Computed values

intermetallic Mn4Ru3Al (Immm, No. 71) by MVS -> magnetic moment 1.63 μB/atom
MgV2Se4 (magnesium vanadium selenide) (Fd-3m, No. 227) by DFT (r2SCAN) -> magnetic moment 0.57 μB/atom
Fe2CoGe (iron cobalt germanide) (F-43m, No. 216), biaxial ε∥ = -1%, (110) plane by DFT-PBEsol -> magnetic moment 1.24 μB/atom [experiment: unstrained Fe2CoGe (F-43m): saturation moment per atom 1.35 μB (polycrystal, 5 K, SQUID magnetometry at 5 T)]
TmCuGe (thulium copper germanide) (P6_3mc, No. 186) by hybrid DFT (HSE06) -> magnetic moment 0.67 μB/atom
MnGe2 (manganese germanide) (I4/mcm, No. 140) by hybrid DFT (HSE06) -> magnetic moment 0.80 μB/atom
MnMoFe2As4 (manganese molybdenum iron arsenide) (Pm, No. 6) by HISS -> magnetic moment 1.10 μB/atom
intermetallic Ni8Zn (I4/mmm, No. 139), uniaxially strained by -2% along [110] by hybrid DFT (HSE06) -> magnetic moment 0.60 μB/atom
SrMg2NiF8 (P2/m), spins up-up-down by M05 -> magnetic moment 0.06 μB/atom
intermetallic Co6AgCu (C2/m, No. 12) by DFT (r2SCAN) -> magnetic moment 1.41 μB/atom
LaRu2FeO6 (lanthanum ruthenium iron oxide) (R3, No. 146), biaxial ε∥ = -1.2%, (0001) plane by DFT (r2SCAN) -> magnetic moment 0.70 μB/atom
TiVS4 (titanium vanadium sulfide) (P-3m1, No. 164) by HISS -> magnetic moment 0.17 μB/atom
intermetallic Mn5Pt (Cmmm, No. 65), shear strain of +1.12% between the [001] and [100] directions by hybrid DFT (HSE06) -> magnetic moment 0.00 μB/atom
Rb3ReH6 (rubidium rhenium hydride) (Fm-3m, No. 225), lattice fixed to that of Cs3ReH6 by SCAN+rVV10 -> magnetic moment 0.20 μB/atom
Re3Se2Te4 (P-6m2) by rVV10 -> magnetic moment 0.19 μB/atom
FeTi2Si2 (iron titanium silicide) (P4/mbm, No. 127), lattice fixed to that of FeTi2Ge2 by WC -> magnetic moment 0.22 μB/atom
intermetallic Fe3Co2Al3 (R3m, No. 160), at 9 gigapascals by DFT-PBEsol -> magnetic moment 0.40 μB/atom